Simulation summary

antifluorite potassium selenide, P = 1 GPa | LDA | calculated band gap 2.24 eV
half-Heusler hafnium nickel tin | PW91 | calculated band gap 0.38 eV; vs measured: band gap 0.22 eV (half-Heusler, approximate, undoped)
hexagonal sodium phosphide | HSE06@PBE | calculated band gap 1.15 eV
alane (R-3c, no. 167) | PBE | calculated band gap 2.19 eV; vs measured: optical gap 3.72 eV (powder, UV-vis diffuse reflectance absorption edge)
Nb3Sb (Pm-3n), -3.6% uniaxial strain along [001] | PBEsol | calculated band gap 0.00 eV; vs measured: unstrained Nb3Sb (Pm-3n): band gap 0 eV (a metal, no gap)
In2ScN3 (P-3m1, no. 164) | mBJ | calculated band gap 2.27 eV
KScO2 (R-3m, no. 166) | HSEsol | calculated band gap 5.29 eV
zinc blende beryllium selenide, P = 12 GPa | PW91 | calculated band gap 2.36 eV; vs measured: BeSe (adamantine, F-43m) at ambient pressure: band gap 4.3 eV (300 K)
vacancy-ordered double perovskite Cs2SnCl6 (Fm-3m) | PBEsol | calculated band gap 2.61 eV; vs measured: band gap 3.9 eV (vacancy-ordered double perovskite)
zinc(II) selenide, biaxially strained by +2.25% in the (001) plane | PW91 | calculated band gap 0.96 eV; vs measured: unstrained ZnSe (F-43m): band gap 2.58 eV (298 K, direct)
BN (Fmm2), -1% biaxial strain in the (010) plane | HSE06 | calculated band gap 4.73 eV; vs measured: unstrained BN (hexagonal, P63/mmc): band gap 6.4 eV (approximate)
B1 strontium sulphide, -1% axial strain in the [001] direction | GW (G0W0 from PBE) | calculated band gap 3.83 eV; vs measured: unstrained SrS (face-centred cubic, Fm-3m): band gap 4.3 eV
cubic elpasolite cesium sodium yttrium fluoride | HSE06@PBE | calculated band gap 9.38 eV
Ba2ZnN2 (I4/mmm, no. 139) | PBE+SOC | calculated band gap 0.47 eV
KBiS2 (R-3m) | PBE | calculated band gap 1.41 eV; vs measured: band gap 1.55 eV (powder, diffuse reflectance)
GaAlN2 (P3m1, no. 156), biaxially strained by +1.2% in the (0001) plane | RPBE | calculated band gap 2.52 eV